Calculated properties

formula	symmetry	system	measured	functional	remark	result
NiFe	P4mm, No. 99	optimized from a Cmm2 structure	-	PET-OMat-S (machine-learned potential)	-	ΔE_f -0.03 eV/atom
AuAgSn₃	C2, No. 5	-	-	DFT (PBE)	-	ΔE_f 0.02 eV/atom
ordered Mg₀.₂Zn₀.₈S	I4̄m2, No. 119	-	-	DFT (PBE)	-	conduction-band effective mass 0.19 m0
TiVCo₂	Pmm2, No. 25	-	-	SevenNet-0 (machine-learned potential)	-	bulk modulus K 155 GPa
SiC	R3̄m, No. 166	-	SiC (3-layer polytype, F-43m): highest zone-centre phonon = 795 cm⁻¹ (Raman)	GFN1-xTB (tight binding)	without LO-TO splitting	highest-frequency Γ mode without LO–TO splitting 835 cm-1
ordered Ga₀.₅Al₀.₅N	Cm, No. 8	(010)-plane biaxial strain: +1%	-	DFT (PBE)	-	volume 11.4 Å³ per atom
AuInCl4	C2/m	-	-	PBE+D3(BJ)	-	ΔE_f -0.77 eV/atom
YPdScO₄	I4mm, No. 107	-	-	DFT (PBE)	-	volume 12.4 Å³ per atom
WSSe	-	2D sheet, in-plane ε_xx = ε_yy = +1.5%	-	DFT (PBE)	without LO-TO splitting	highest-frequency Γ mode without LO–TO splitting 404 cm-1
ZrFe₆Ge₆	P6/mmm, No. 191	ferromagnetic (0001) sheets with alternating magnetization	-	DFT (PBEsol)	doubtful: it includes the strain energy of another functional's geometry	ΔE relative to the FM-initialized calculation -34.96 meV per Fe atom
ThSbTe	P4/nmm, No. 129	(100)-plane biaxial strain: -1%	-	SevenNet-0 (machine-learned potential)	-	total energy per atom referenced to zero strain 1.159 meV per atom; avg. in-plane stress (+ = tension) -0.604 GPa
Al₃B₅As₈	Cm, No. 8	-	-	r2SCAN meta-GGA	-	shortest Al nearest-neighbour distance 2.165 Å; maximum first-shell bond length around aluminum 2.481 Å
Rb₄WS₄	P4̄3m, No. 215	-	-	optB88-vdW	doubtful: it includes the strain energy of another functional's geometry	ΔE_f -1.10 eV/atom
Al4PAsSb2	P3m1	-	-	HSE06 hybrid DFT	-	theoretical direct band gap 0.916 eV
CuGa5Se8	F-43m	-	-	DFT-LDA	-	ΔE_f -0.45 eV/atom
VTaO4	Cmmm	-1.2% uniaxial strain along [001]	-	DFT (PBE)	-	lattice parameter a 6.639 Å; cell length b 6.770 Å; cell parameter along the c axis 2.999 Å; density 7.290 g/cm³; mean NN distance 2.001 Å; shortest V nearest-neighbour distance 1.998 Å